First-principles data

| Compound | Symmetry | System | Theory | Remark | Result | measured |
|---|---|---|---|---|---|---|
| B2 TiRu | Pm-3m | -1.5% uniaxial strain along [111] | r2SCAN | - | lattice parameter along the a axis 3.061 Å; ρ_calc 8.622 g/cm3; average nearest-neighbor distance 2.616 Å; minimum first-shell distance around Ti 2.616 Å; maximum first-shell bond length around titanium 2.663 Å; average lateral strain 0.495 % | unstrained TiRu (Pm-3m): a = 3.06 Å |
| SnCdS2 | P3m1 | - | LDA | - | lowest optical phonon frequency at Γ (imaginary shown as negative) 50.90 1/cm | - |
| CrNiF6 | R-3 | - | PBEsol | without LO-TO splitting | top zone-centre optical mode 561 1/cm | - |
| KNa₂SbO₄ | I-42m, no. 121 | - | r2SCAN | - | formation enthalpy -1.79 eV/atom | - |
| Bi₂OS₂ | P4/nmm, no. 129 | -3% biaxial strain in the (110) plane | MACE-MPA-0+D3(BJ) (machine-learned potential) | - | total energy per atom referenced to zero strain 21.43 meV atom⁻¹; average of the two in-plane principal stresses (tension taken as positive) -5.660 GPa | - |
| TiTaHfRu₃ | P3m1, no. 156 | on the lattice of TiTaNbRu3 | HSE06 | - | density of states N(E) averaged over approximately EF ± 0.2 eV 0.313 states/eV per atom | - |
| PdCu₄Bi | F-43m, no. 216 | - | WC | - | volume 14.3 Å3/atom | - |
| ε-InSe | - | +2.25% shear strain between [1-100] and [0001] | r2SCAN+D3(BJ) | - | lowest optical phonon frequency at Γ (imaginary shown as negative) 16.71 1/cm | - |
| ZrV₃C₄ | Pmmm, no. 47 | - | OFR2 | - | theoretical bandgap 0.00 eV | - |
| CsBe₄P₂As | P4/mmm, no. 123 | - | mTASK | - | theoretical bandgap 1.50 eV | - |
| MgCo₄Te₂Se₃ | P1, no. 1 | - | PBEsol | - | density of states N(E) averaged over approximately EF ± 0.2 eV 0.810 states/eV per atom; spin polarisation near the Fermi level 2.30 %; highest spin magnetic moment among all atomic sites 0.525 Bohr magnetons | - |
| Pt4Al7Sn | P-43m | - | PET-OMAD-S (machine-learned potential) | - | formation enthalpy -0.81 eV/atom | - |
| HgCu₄ | I4/m, no. 87 | - | r2SCAN | without LO-TO splitting | top zone-centre optical mode 197 1/cm | - |
| wurtzite-stannite MgCu₂SiSe₄ | - | -1.2% uniaxial strain along [010] | r2SCAN | - | volume 21.9 Å3/atom | unstrained MgCu2SiSe4 (Pmn21): volume = 21.98 Å³/atom (293 K, diffraction) |
| Ba₂CuPtGe₆ | Amm2, no. 38 | - | LDA | - | formation enthalpy -0.56 eV/atom | - |
| Zn₂Cd₂SeTe₃ | C2, no. 5 | on the lattice of Zn2Cd2STe3 | mBJ | - | theoretical bandgap 2.03 eV | - |
| K2MnCl4Br2 | I4/mmm | +1.2% biaxial strain in the (001) plane | HSE06 | - | highest spin magnetic moment among all atomic sites 3.324 Bohr magnetons; total energy per atom referenced to zero strain 0.482 meV atom⁻¹; average of the two in-plane principal stresses (tension taken as positive) 0.202 GPa | - |
| Ru₂Ni | P-3m1, no. 164 | +1.6% biaxial strain in the (0001) plane | r2SCAN | - | volume 13.0 Å3/atom | - |
| Na₃H₃I₂ClBr₃ | Cm, no. 8 | - | DD-RSH-CAM+SOC | - | theoretical bandgap 5.94 eV | - |
| Al₄Se₃S₃ | Cm, no. 8 | -0.5% uniaxial strain along [001] | PET-OMAD-S+D3(BJ) (machine-learned potential) | - | lowest optical phonon frequency at Γ (imaginary shown as negative) 53.63 1/cm | - |
| LaTiAu₂Zn | I-4m2, no. 119 | - | HSE06 | - | lowest optical phonon frequency at Γ (imaginary shown as negative) 79.43 1/cm | - |
| Cd₂SnGeN₄ | I-4, no. 82 | on the lattice of Zn2SnGeN4 | PBEsol | doubtful | total (electronic + ionic) dielectric constant 11.2 | - |
| La2OTe2 | Ibam | on the lattice of La2OSe2 | r2SCAN | doubtful: the gap is so narrow that the bands may be crossed or inverted | theoretical bandgap 0.13 eV | - |
| Ba₂H₃Br | P-3m1, no. 164 | - | HSE06 | without LO-TO splitting | top zone-centre optical mode 896 1/cm | - |